Simulation summary

* ordered Ga0.5Al0.5P in P3m1, neutral P self-interstitial, relative to the pure elements, supercell of 36 atoms: GGA-PBEsol formation energy 2.61 eV
* Al6PAs5 in P3m1, neutral P-on-As antisite (site 4 of 5), relative to the pure elements, supercell of 36 atoms: PBE+D3 (remark: doubtful: it includes the strain energy of another functional's geometry) formation energy -0.36 eV
* ordered Sn0.125Ge0.875 in P3m1, neutral vacant Ge site (site 1 of 7), 32-atom simulation cell: r²SCAN calculated gap between filled and empty levels 0.000 eV
* Ta3CN2 in R32, neutral N vacancy, 24-atom cell, from the pure elements: revTPSS (remark: doubtful: it includes the strain energy of another functional's geometry) formation energy 3.90 eV
* Sn3CuO4 in I4mm: LDA volume 16.3 Å³ per atom
* Ag3Ni2 in C2/m: PET-OMat-S (machine-learned potential) formation energy 0.18 eV per atom
* YF3 (yttrium fluoride) in Pm-3m, Sn at the Y position, substituted fraction x = 1/8: vdW-DF2 calculated widest gap near the Fermi level 3.296 eV, calculated gap between filled and empty levels 0.000 eV
* Ge2PBr, C at the P position in a sheet, +2% in-plane biaxial strain, 1 in 8 substituted: MACE-MPA-0 (machine-learned potential) substitution energy 1.67 eV
* ordered LiGa0.5Al0.5O2(010) surface in C2/m, 4.3 Å thin film: HSE06@PBE electron affinity 3.10 eV
* SnGe2SeTe2(11-20) surface in P3m1, 6.3 Å thin film: HSE06@PBE calculated smallest direct gap 1.344 eV
* SnCN2H5I2Br in Pm: PET-MAD-S 1.6 (machine-learned potential) volume 20.5 Å³ per atom
* orthorhombic tridymite (silica) in C2221: PBEsol+D3 calculated smallest direct gap 6.221 eV; vs experiment: SiO2 (P42/mnm): optical gap 8.75 eV (single crystal, 290 K, optical absorption threshold)